r2SCAN+rVV10 predicts that HoScO2Br2 [Pmma, #51] has a modulus of rigidity (G) of 27.7 GPa and a Young modulus of 68.6 GPa.
r2SCANh gives KNO [P-1, #2] a total magnetic moment per atom of 0.00 μB per atom.
HSE06 hybrid DFT predicts that ZrO2 [Pca21, #29] has a calculated direct band gap of 5.63 eV. Experimentally, ZrO2 (monoclinic, P21/c) has a smallest direct gap of 5.3 eV (electron energy loss spectroscopy).
r2SCAN meta-GGA predicts that Ba2CuPdO4 [C2/m, #12] has a ΔE_f of -1.83 eV per atom.
r2SCAN meta-GGA predicts that V3GeN [Cmcm, #63] has a V/N of 11.7 Å³/atom.
r2SCAN meta-GGA predicts that Ca5Mn3Tc8O24 [R3, #146] has a total magnetic moment per atom of 0.38 μB per atom.
r2SCAN+rVV10 gives Pb(BF4)2 [C2, #5] a V/N of 13.6 Å³/atom.
r2SCAN meta-GGA gives Sr(OH)F [Cm, #8] an ε_∞ (r2SCAN) of 2.55.
r2SCAN+rVV10 predicts that Pb2HgO2Cl2 [C2/m, #12] has a V/N of 21.5 Å³/atom.
r2SCAN meta-GGA predicts that B20 PdGa has a ΔE_f of -0.66 eV per atom. As measured, it has a formation enthalpy of -143 kJ/mol (give or take 0.024, by high-temperature direct synthesis calorimetry).
r2SCAN meta-GGA predicts that LiPO3 [Pbcm, #57] has a crystal density of 2.41 g/cm³, a signed distance to the hull of all other phases (positive above) of 17 meV/atom and a cohesive energy per atom of 5.14 eV per atom. When LiPO3 (phase not stated) is measured, the density is 2.461 g/cm³.
r2SCAN+U predicts that NaMn4O5 [Cm, #8] has a calculated energy gap of 0.45 eV.
r2SCAN+U predicts that CoHfF6 [P-1, #2] has a crystal density of 4.96 g/cm³ and a signed distance to the hull of all other phases (positive above) of 15 meV/atom.
r2SCAN meta-GGA gives Co3Ni2Zn [P4/mmm, #123] a crystal density of 9.05 g/cm³, a signed distance to the hull of all other phases (positive above) of 37 meV/atom, a cohesive energy per atom of 4.22 eV per atom and an electronic DOS g(E_F) of 0.57 per eV per atom.
r2SCAN meta-GGA predicts that NbVSi [I4/mmm] has a total magnetic moment per atom of 0.00 μB per atom.
r2SCAN+U gives CsMnTiOF5 [Imma, #74] a ΔE_f of -3.28 eV per atom.